DFT results

| Crystal | Space group | Case | experiment | Theory | Remark | Result |
|---|---|---|---|---|---|---|
| Zn2TaNb3Ge4Sb2 | I4mm | - | - | SevenNet-l3i5 (machine-learned potential) | without LO-TO splitting | top optical phonon 296 cm-1 |
| Ge3HfO8 | C2/m | - | - | r2SCAN | - | volume 10.1 Å³/atom |
| CO2 | P3121 | under 4 GPa | - | LDA | doubtful: it includes the strain energy of another functional's geometry | enthalpy relative to the P41212 structure 63.97 meV/atom |
| rock-salt LiF | - | under 5 GPa | LiF (Fm-3m) at ambient pressure: volume = 8.17 Å³/atom (diffraction) | rSCAN | - | volume 7.4 Å³/atom |
| YSc3In2N6 | Cm | -1.5% uniaxial deformation along [100] | - | PBE | doubtful | hole mass (harmonic mean over directions) 0.598 m_e |
| MgLa2MoO6 | R-3 | - | - | SevenNet-l3i5 (machine-learned potential) | - | volume 13.0 Å³/atom |
| ordered Sb2Se1.5Te1.5 | - | two-dimensional structure | - | PBEsol | - | mean electron mass 0.11 m_e |
| WMoSe2Te2 | P-6m2 | -1.2% biaxial strain in the (0001) plane | - | rev-vdW-DF2 | - | volume 22.4 Å³/atom |
| NbMo2ReS8 | P-6m2 | -2.25% isotropic strain within the (0001) plane | - | PBE+D3(BJ) | - | strain normal to the (0001) plane 0.895 % |
| Al2NAs | P3m1 | keeping the Al2NP lattice | - | PBEsol | - | theoretical band gap 0.00 eV |
| HfN | P63/mmc | -1.2% uniaxial strain along [0001] | unstrained HfN (Fm-3m): volume = 11.53 Å³/atom (diffraction) | PBE | - | volume 11.6 Å³/atom |
| BiI3 | - | two-dimensional structure | - | PBEsol+D3(BJ) | - | theoretical smallest direct gap 2.660 eV |